DFT results

| Formula | Space group | Method | Result | observed |
|---|---|---|---|---|
| wurtzite BP | #186 | rev-vdW-DF2 | B0 164 GPa | BP (zinc blende, F-43m): bulk modulus 173 GPa (elastic measurements) |
| Ag2Cu4Ni | #107 | PET-OMat-S (machine-learned potential) | volume 13.3 Å³ per atom | - |
| Y2Fe3Co5B2 | P6/mmm | DFT-PBE | total magnetic moment per atom 0.88 μB per atom | - |
| Ga2AlB3N6 | P3m1 | rev-vdW-DF2 | N(E) within ~0.4 eV of EF 0.285 states/eV per atom | - |